Calculated properties

| Formula | Space group | System | Theory | Remark | Result | experiment |
|---|---|---|---|---|---|---|
| beta-MoB2 | R-3m | - | PET-OMat-S (machine-learned potential) | - | E − E(P63/mmc) -3.29 meV atom⁻¹ | - |
| Ga3P2Sb | I-4m2 | - | RPBE | - | mean atomic volume 24.6 Å³ per atom | - |
| ordered Ge1.5Si1.5N4 | Imm2, no. 44 | (001) in-plane biaxial strain of -0.75% | DFT-PBEsol | - | strain energy 1.858 meV atom⁻¹; average in-plane stress (tensile positive) -3.829 GPa | - |
| WMo3S6Se2 | Pm, no. 6 | - | DFT (LDA) | doubtful: it includes the strain energy of another functional's geometry | E_form -1.02 eV atom⁻¹ | - |
| W3MoS4Se4 | Cm, no. 8 | (100) in-plane biaxial strain of -1.6% | PBE+D3(BJ) | - | a 25.73 angstrom; b 3.164 angstrom; c-axis lattice parameter 5.469 angstrom; crystal density 8.297 g/cc; mean NN distance 2.436 angstrom; smallest first-neighbour distance of sulfur 2.388 angstrom | - |
| 6H-SiC | - | - | DFT (LDA) | - | calculated band gap 2.02 eV | band gap = 3.0 eV (6H, indirect) |
| L12 AgPt3 | - | - | EAM (force field) | - | B0 258 GPa | - |
| β-Si3N4 | - | - | PBE0 | - | calculated Eg^dir 6.771 eV | Si3N4 (Fd-3m): band gap = 4.85 eV (powder, soft X-ray emission and absorption) |
| Ru6GeSn | R-3m | - | PET-OMat-S (machine-learned potential) | - | elastic modulus C11 361.9 GPa; elastic modulus C12 214.3 GPa; elastic modulus C13 126.5 GPa; elastic modulus C33 300.1 GPa; elastic modulus C44 -4.51 GPa | - |
| ordered Sc0.5In0.5N | R-3m, no. 166 | - | DFT-PBE | - | E_form -0.77 eV atom⁻¹ | - |
| LaInSc2O6 | R32, no. 155 | - | DFT-PBE | doubtful: it includes the strain energy of another functional's geometry | E_form -3.07 eV atom⁻¹ | - |
| In3AlB2N6 | Amm2 | - | DFT (LDA) | doubtful | D(E) averaged from about 0.4 eV below to about 0.4 eV above EF 0.396 states/eV per atom | - |